DFT results

S (Pm-3m), at 4.5 GPa / DFT-PBEsol / D_calc 3.398 g cm⁻³ / avg. NN distance rNN 2.502 Å / shortest interatomic distance involving S 2.502 Å; vs experiment: S (S8 molecular solid, Fddd) at ambient pressure: density = 2.07 g/cm³ (298 K)
NaCsGeCl6 (F-43m), +1.6% biaxial strain in the (110) plane / DFT-PBEsol / D_calc 2.728 g cm⁻³ / avg. NN distance rNN 2.501 Å / d_min(Cs–first shell) 3.563 Å / d_max from Cs to its first coordination shell 3.666 Å / strain along the (110) plane normal -1.349 %
B2NAs (#164) / rVV10 / D_calc 3.848 g cm⁻³ / avg. NN distance rNN 1.711 Å / cell parameter a 2.723 Å / lattice parameter c 14.86 Å / mean As-site bond distance (CN = 3) 2.074 Å
HfAu3 (#166) / DFT-r2SCAN / D_calc 17.41 g cm⁻³ / avg. NN distance rNN 2.843 Å / cell parameter a 6.048 Å / lattice parameter c 20.85 Å / mean Au-site bond distance (CN = 12) 2.963 Å
ordered Cs0.75Li0.25Ge (#62) / DFT-PBEsol / D_calc 4.245 g cm⁻³ / avg. NN distance rNN 2.994 Å / cell parameter a 8.070 Å / length of lattice vector b 10.09 Å / lattice parameter c 13.38 Å / average distance from the Cs site to its first coordination shell 4.032 Å
Au3Cu3In2 (#38) / DFT (LDA) / D_calc 13.49 g cm⁻³ / avg. NN distance rNN 2.638 Å / cell parameter a 4.464 Å / length of lattice vector b 5.813 Å / lattice parameter c 9.595 Å / mean In-site bond distance (CN = 12) 2.827 Å
ordered Cd0.25Zn0.75Te (#215) / DFT-PBEsol / D_calc 5.783 g cm⁻³ / avg. NN distance rNN 2.657 Å / cell parameter a 6.172 Å / mean Te-site bond distance (CN = 4) 2.674 Å
PbPSe3 (#14) / DFT-PBE / D_calc 5.753 g cm⁻³ / avg. NN distance rNN 2.399 Å / cell parameter a 7.152 Å / length of lattice vector b 7.812 Å / lattice parameter c 11.95 Å / conventional unit cell angle β 124.7 degrees; vs experiment: density = 6.13 g/cm³ (monoclinic, X-ray), a = 6.91, b = 7.66, c = 11.819 Å (on the paper's own axes)
cubic K2SnCl6, (001) biaxial strain, ε = +2.25% / DFT-PBE / D_calc 2.484 g cm⁻³ / avg. NN distance rNN 2.724 Å / d_min(Cl–first shell) 2.457 Å / d_max from Cl to its first coordination shell 2.476 Å / strain along the (001) plane normal -2.327 %; vs experiment: unstrained K2SnCl6 (cubic, Fm-3m): density = 2.71 g/cm³
Mo4InSe8 (#216), [110] axis strained uniaxially by +3% / DFT-PBEsol / D_calc 6.879 g cm⁻³ / avg. NN distance rNN 2.495 Å / d_min(In–first shell) 2.539 Å / d_max from In to its first coordination shell 2.544 Å
2H-SiC (P63mc), started as wurtzite / DFT-PBEsol / D_calc 3.214 g cm⁻³ / avg. NN distance rNN 1.884 Å / cell parameter a 3.078 Å / lattice parameter c 5.051 Å / shortest interatomic distance involving Si 1.884 Å; vs experiment: density = 3.2 g/cm³ (2H wurtzite, single crystal, X-ray density, X-ray diffraction), a = 3.08 Å (2H, approximate value)
CdIn2GeO6 (P-6m2) / DFT-r2SCAN / D_calc 6.456 g cm⁻³ / avg. NN distance rNN 1.991 Å / cell parameter a 3.495 Å / lattice parameter c 12.41 Å / mean Cd-site bond distance (CN = 5) 2.205 Å
WPCl (#187) / PBE+D3(BJ) / D_calc 8.190 g cm⁻³ / avg. NN distance rNN 2.505 Å / cell parameter a 3.005 Å / lattice parameter c 12.98 Å / mean Cl-site bond distance (CN = 3) 2.525 Å
ordered Ge0.5Si0.5O2 (#4) / DFT-PBEsol / D_calc 2.923 g cm⁻³ / avg. NN distance rNN 1.639 Å / cell parameter a 4.979 Å / length of lattice vector b 8.457 Å / lattice parameter c 5.094 Å / conventional unit cell angle β 119.3 degrees
HfVCo2Si2 (#26) / DFT-PBE / D_calc 8.416 g cm⁻³ / avg. NN distance rNN 2.383 Å / cell parameter a 3.689 Å / length of lattice vector b 6.983 Å / lattice parameter c 6.181 Å / mean V-site bond distance (CN = 16) 2.860 Å
filled skutterudite PrOs4P12 / DFT-PBEsol / D_calc 8.098 g cm⁻³ / avg. NN distance rNN 2.365 Å / cell parameter a 8.053 Å / mean Pr-site bond distance (CN = 20) 3.248 Å; vs experiment: a = 8.071 Å (filled skutterudite)